| Formula | Symmetry | Case | experimental value | Functional | Calculated direct band gap [eV] |
|---|---|---|---|---|---|
| Sb2Br2ClI3 | - | sheet | - | HSEsol | 3.135 |
| γ-P3N5 | Imm2 | at 2 GPa | - | rev-vdW-DF2 | 3.054 |
| PbHfO2S | No. 123 | at a pressure of 6 GPa | - | DFT (LDA) | 1.156 |
| t-ZrO2 | - | [001] axis strained by +2.4%, remaining dimensions unchanged | ZrO2 (tetragonal, P42/nmc): smallest direct gap = 5.87 eV (film, nanostructure, 5 nm layers in Al2O3 nanolaminate, Al2O3 absorption subtracted, optical transmission and reflection) | HSE06@PBE | 6.221 |
| TiZrS4 | No. 156 | [11-20] axis strained by +1.5%, remaining dimensions unchanged | - | DFT-HSE06 | 1.116 |
| Ge3SnO4 | - | sheet | - | DFT-HSE06 | 3.911 |
| Mg2TiSiO6 | No. 146 | +1.6% (10-10) biaxial strain | - | DFT (LDA) | 3.353 |
| rhombohedral LaAlO3 | - | at a pressure of 2 GPa | LaAlO3 (perovskite, R-3c) at ambient pressure: band gap = 5.6 eV | DFT-r2SCAN | 4.434 |
| AlB5N6 | No. 146 | - | - | DFT-PBE | 5.718 |
| fluorite-type SnO2 | Fm-3m | on the lattice of ZrO2 | unstrained SnO2 (rutile, P42/mnm): band gap = 3.62 eV (298 K) | HSEsol | 3.027 |
| Cu2PbGeS4 | No. 82 | -1.2% (001) biaxial strain | unstrained Cu2PbGeS4 (P31): smallest direct gap = 1.78 eV (powder, diffuse reflectance) | WC | 1.032 |
| SnSe | - | 2D sheet | - | DFT (LDA) | 0.667 |
| CO2 | Ima2 | +2% biaxial strain in the (010) plane, other dimensions held | - | DFT-PBEsol | 6.646 |
| LaScO3 | P3m1 | at 3 GPa | LaScO3 (Pnma) at ambient pressure: band gap = 6.0 eV (onset of optical conductivity) | SCAN | 4.274 |
| HfZr3O8 | Cmmm | - | - | HSE06@PBE | 5.618 |
| ZnHgS2 | P-4m2 | +1.5% uniaxial strain along [100] | - | GW (G₀W₀@PBE) | 1.125 |
| NaAgN2O4 | No. 8 | - | - | HSE06@PBE | 3.625 |
| t-HfO2 | - | -2% (110) biaxial strain | unstrained HfO2 (phase not stated): smallest direct gap = 5.9 eV | HSE06@PBE | 6.422 |
| Ga3PAs2 | No. 156 | - | - | HSE06@PBE | 1.448 |
| GeSi7 | No. 160 | - | - | DFT (LDA) | 1.272 |
| BaAl2HfO6 | P4/mmm | at 5 GPa | - | revTPSS | 2.571 |
| CuGaI4 | I-4 | - | - | DFT-PBE | 1.545 |
| Zn2InAl3O8 | No. 166 | - | - | HSE06@PBE | 4.698 |
| BaTiO3 | Amm2 | +1.5% uniaxial strain along [001], other dimensions held | unstrained BaTiO3 (tetragonal, P4mm): smallest direct gap = 3.05 eV (single crystal, 298 K, from k^2 extrapolation, optical absorption edge) | DFT (LDA) | 2.291 |
| CdZnSeTe | No. 6 | -1% (001) biaxial strain | - | HSE06@PBE | 1.347 |
| YIn2Ga9N12 | P1 | - | - | HSE06@PBE | 2.276 |
| RbNbN2 | No. 166 | - | - | MS2 | 1.508 |
| In5P2As3 | C2 | - | In5P2As3 (alloy, F-43m): band gap = 0.79 eV (film, 77 K, photoluminescence) | rSCAN | 0.407 |
| SbNbCl8 | No. 65 | - | - | PBE0@PBE | 2.661 |
| Ruddlesden-Popper Ba2PbO4 | I4/mmm | - | - | vdW-DF-C09 | 1.427 |
| FeAsCl | Pmn21 | at 5 GPa | - | r2SCAN0 | 2.758 |
| Sc2AlN3 | Immm | +3% biaxial strain in the (001) plane, other dimensions held | - | DFT-PBEsol | 1.653 |